Calculated properties

polar o-ZrO2 co-doped on the cation sublattice with Si (6.25%) and Ce (6.25%), stress-free, Zr28Si2Ce2O64 SQS supercell, one configuration | r2SCAN+rVV10 (remark: not checked against measurements) | unit-cell parameter a 5.289 angstrom | lattice constant b 5.071 angstrom | c lattice parameter 5.083 angstrom
ruthenium aluminide (RuAl) in Pm-3m, #221 | GGA-PBEsol | a-axis lattice constant 2.977 angstrom; vs experiment: a = 2.992 Å (diffraction)